First-principles data

| Crystal | Symmetry | Method | Result | experimental value |
|---|---|---|---|---|
| orthorhombic RbAsO₂ | Ibam | r2SCAN+rVV10 | density ρ 3.77 g/cm^3; E_hull (compound itself excluded from the hull) 30 meV atom⁻¹; cohesive energy of the solid 4.05 eV per atom | - |
| NiAs-type CuSn | P63/mmc | rev-vdW-DF2 | cell volume per atom 19 Å^3/atom | volume 19.33 Å³/atom (diffraction) |
| orthorhombic K₂Te₃ | Pnma | r2SCAN+rVV10 | density ρ 4.16 g/cm^3; E_hull (compound itself excluded from the hull) -29 meV atom⁻¹; cohesive energy of the solid 2.73 eV per atom | - |
| PbPtTe | P213 | DFT (r2SCAN) | density ρ 11.85 g/cm^3; E_hull (compound itself excluded from the hull) -25 meV atom⁻¹; cohesive energy of the solid 4.01 eV per atom; electronic density of states at the Fermi level N(EF) 0.19 per eV per atom | - |
| tetragonal Cs₄Mn₂F₁₁ | I4mm | r2SCAN+U | density ρ 3.98 g/cm^3; E_hull (compound itself excluded from the hull) 20 meV atom⁻¹ | - |
| Rb2BiCuCl6 | I4/m | HSEsol | formation energy from the elements -1.4 eV per atom | - |
| TaI3Br | P-1 | r2SCAN+rVV10 | cell volume per atom 35 Å^3/atom | - |
| V3O7 | P21/m | r2SCAN+rVV10 | formation energy from the elements -2.5 eV per atom | V3O7 (C2/c): formation enthalpy -2327.9 kJ/mol (298 K) |